According to rigid-ion Morse (force field), Ba$_2$ZrTiO$_6$ (barium zirconium titanium oxide) (space group No. 123) (-1% biaxial strain in the (110) plane) has a volume of 13.6 Å3/atom. At the DFT (PBEsol) level, MgCd$_5$Se$_3$Te$_3$ (space group No. 156) shows a volume of 31.0 Å3/atom. According to PET-OMAD-S (machine-learned potential), Ta$_3$VS$_{10}$ (tantalum vanadium sulfide) (space group No. 38) has a volume of 27.2 Å3/atom. In the lab, SiO2 (P6222) shows a volume of 13.23 Å³/atom (diffraction). According to DFT (PBEsol), SiO2 (space group P6222) has a volume of 14.0 Å3/atom.